PBEsol run on Al₂InCu₃ (P4/mmm) finished: density of states within about 0.2 eV of the Fermi level = 0.291 states/eV per atom, Drude plasma energy (mean over directions) = 7.248 eV, Drude plasma energy (in the basal plane) = 7.453 eV, Drude plasma energy (along c) = 6.819 eV, resistivity times mean free path, ρλ (mean over directions) = 9.496 10⁻¹⁶ Ω m², resistivity times mean free path, ρλ (in the basal plane) = 9.085 10⁻¹⁶ Ω m²
rev-vdW-DF2 run on CaLaS2 (R-3m) finished: density of states within about 0.2 eV of the Fermi level = 0.353 states/eV per atom, mean Fermi velocity = 6.238 10⁵ m/s
rVV10 run on Zn₂Ni₂NbTi (P3̄m1) finished: density of states within about 0.2 eV of the Fermi level = 0.493 states/eV per atom
mBEEF run on Ti₂As (P4/nmm) finished: density of states within about 0.2 eV of the Fermi level = 0.698 states/eV per atom
rev-vdW-DF2 run on V3Pd2 (I4/mmm), on the lattice of V3Au2 finished: density of states within about 0.2 eV of the Fermi level = 0.966 states/eV per atom
LAK run on V₂HfC (Cmmm) finished: density of states within about 0.2 eV of the Fermi level = 0.631 states/eV per atom, mean Fermi velocity = 3.383 10⁵ m/s
PBEsol run on TaVGa2 (Amm2), +0.8% biaxial strain in the (001) plane finished: density of states within about 0.2 eV of the Fermi level = 0.370 states/eV per atom, mean Fermi velocity = 3.426 10⁵ m/s, energy relative to the unstrained cell = 1.543 meV/atom, mean in-plane stress, positive in tension = 2.107 GPa
HSE06 run on CrAu4 (I4/m) (remark: not the ground state) finished: density of states within about 0.2 eV of the Fermi level = 0.294 states/eV per atom, spin polarisation near the Fermi level = 9.42 %, largest spin moment on one atom = 4.133 μB; vs observed: ordered moment 3.2 μB (Au4X structure, for Cr, literature magnetic measurement)
PBEsol run on Al₂AuPt (Fm3̄m) finished: density of states within about 0.2 eV of the Fermi level = 0.256 states/eV per atom, mean Fermi velocity = 11.21 10⁵ m/s, shear modulus (Hill average) = 22.96 GPa, Young's modulus (Hill average) = 65.94 GPa, elastic constant C11 = 176.3 GPa, elastic constant C12 = 169.1 GPa
PBEsol+SOC run on Cu₅Au (P4/mmm) finished: density of states within about 0.2 eV of the Fermi level = 0.281 states/eV per atom
r2SCAN+rVV10 run on Al₃CuPd₂ (P4/mmm) finished: density of states within about 0.2 eV of the Fermi level = 0.254 states/eV per atom
PBEsol run on AlAgAu₂ (C2/m), at the lattice parameters of Au₂AgZn finished: density of states within about 0.2 eV of the Fermi level = 0.248 states/eV per atom, mean Fermi velocity = 9.700 10⁵ m/s, Drude plasma energy (mean over directions) = 6.769 eV, resistivity times mean free path, ρλ (mean over directions) = 12.11 10⁻¹⁶ Ω m²
r2SCAN run on GaCuSe₂ (P3m1), at the lattice parameters of CuInSe₂ finished: density of states within about 0.2 eV of the Fermi level = 0.182 states/eV per atom
BLYP run on L12 Fe₃Ge, +1.6% equibiaxial strain in (001) finished: density of states within about 0.2 eV of the Fermi level = 0.868 states/eV per atom, mean Fermi velocity = 2.472 10⁵ m/s, spin polarisation near the Fermi level = -38.66 %, largest spin moment on one atom = 2.288 μB, energy relative to the unstrained cell = 2.465 meV/atom, mean in-plane stress, positive in tension = 1.741 GPa; vs observed: unstrained Fe3Ge (Pm-3m): ordered moment 2.2 μB (for Fe, by magnetisation measurements)
HSE06 run on AlLu (Pm3̄m), +0.8% strain applied along the [001] axis finished: density of states within about 0.2 eV of the Fermi level = 0.343 states/eV per atom, mean Fermi velocity = 8.047 10⁵ m/s, energy relative to the unstrained cell = 0.268 meV/atom, uniaxial stress, positive in tension = 0.517 GPa
r2SCAN-L run on ZnRu₂Y₂ (Immm), under +1.2% shear between [010] and [100] finished: density of states within about 0.2 eV of the Fermi level = 0.858 states/eV per atom
HSE06 run on Cu₂Sc₃Mg (P4/mmm), at the lattice parameters of MgSc₃Ru₂ finished: density of states within about 0.2 eV of the Fermi level = 0.468 states/eV per atom
r2SCAN+SOC run on L10 NiFe (P4/mmm) finished: density of states within about 0.2 eV of the Fermi level = 0.643 states/eV per atom, largest spin moment on one atom = 2.933 μB, largest orbital moment on one atom, in size = 0.047 μB; vs observed: Fe0.5Ni0.5 (alloy, Fm-3m): ordered moment 2.54 μB (single crystal, for Fe, 300 K, disordered, neutron scattering)
LDA run on Pt₃PdIr₄ (I4/mmm), at the lattice parameters of Co₄PdPt₃ finished: density of states within about 0.2 eV of the Fermi level = 1.187 states/eV per atom
r2SCAN+SOC run on GaInB₃Sb₅ (Cm) finished: density of states within about 0.2 eV of the Fermi level = 0.037 states/eV per atom
WC run on AlCuNb₄ (I422) finished: density of states within about 0.2 eV of the Fermi level = 0.902 states/eV per atom
PBEsol run on ordered Sn₀.₂₅Ge₀.₇₅ (R3m), +1% biaxial (0001) strain at constant perpendicular cell length finished: density of states within about 0.2 eV of the Fermi level = 0.075 states/eV per atom, energy relative to the unstrained cell = 2.277 meV/atom, mean in-plane stress, positive in tension = 1.376 GPa
PBEsol run on TiC (P6/mmm), at the lattice parameters of TiO finished: density of states within about 0.2 eV of the Fermi level = 0.644 states/eV per atom, Drude plasma energy (mean over directions) = 5.296 eV, Drude plasma energy (in the basal plane) = 4.510 eV, Drude plasma energy (along c) = 6.594 eV, resistivity times mean free path, ρλ (mean over directions) = 8.021 10⁻¹⁶ Ω m², resistivity times mean free path, ρλ (in the basal plane) = 11.11 10⁻¹⁶ Ω m²
LDA run on B19 PdTi finished: density of states within about 0.2 eV of the Fermi level = 1.196 states/eV per atom, mean Fermi velocity = 2.911 10⁵ m/s
SCAN run on TaNi2Al (Fm-3m) finished: density of states within about 0.2 eV of the Fermi level = 0.532 states/eV per atom, mean Fermi velocity = 4.019 10⁵ m/s
HSE06 run on CoRuTa (P6₃/mmc) finished: density of states within about 0.2 eV of the Fermi level = 0.365 states/eV per atom, shear modulus (Hill average) = 132.0 GPa, Young's modulus (Hill average) = 344.1 GPa, elastic constant C11 = 519.2 GPa, elastic constant C12 = 205.1 GPa, elastic constant C13 = 169.7 GPa
r2SCAN run on CuTi₂Ge (P4/mmm), +0.5% equibiaxial strain in (001) finished: density of states within about 0.2 eV of the Fermi level = 0.923 states/eV per atom, mean Fermi velocity = 2.637 10⁵ m/s, energy relative to the unstrained cell = 0.327 meV/atom, mean in-plane stress, positive in tension = 0.609 GPa
SOGGA run on ZnAgAu₂ (P4/mmm) finished: density of states within about 0.2 eV of the Fermi level = 0.274 states/eV per atom, shear modulus (Hill average) = 28.09 GPa, Young's modulus (Hill average) = 79.40 GPa, elastic constant C11 = 176.4 GPa, elastic constant C12 = 130.7 GPa, elastic constant C13 = 149.3 GPa
r2SCAN run on AgNbHf (P4/nmm) finished: density of states within about 0.2 eV of the Fermi level = 0.795 states/eV per atom, Drude plasma energy (mean over directions) = 4.910 eV, Drude plasma energy (in the basal plane) = 5.409 eV, Drude plasma energy (along c) = 3.716 eV, resistivity times mean free path, ρλ (mean over directions) = 9.998 10⁻¹⁶ Ω m², resistivity times mean free path, ρλ (in the basal plane) = 8.104 10⁻¹⁶ Ω m²
r2SCAN run on SnPbIn₂Rb₂ (P4mm), under +3.6% shear between [001] and [110] (remark: doubtful) finished: density of states within about 0.2 eV of the Fermi level = 0.177 states/eV per atom
HSE06 run on Al₅N₂P₂Sb (R3m), under uniaxial strain of +2.25% in the [112̄0] direction, other dimensions fixed (remark: doubtful) finished: density of states within about 0.2 eV of the Fermi level = 0.124 states/eV per atom
PBEsol run on MoRh (Cmmm) finished: density of states within about 0.2 eV of the Fermi level = 0.919 states/eV per atom, mean Fermi velocity = 3.487 10⁵ m/s, Drude plasma energy (mean over directions) = 5.342 eV, resistivity times mean free path, ρλ (mean over directions) = 8.030 10⁻¹⁶ Ω m²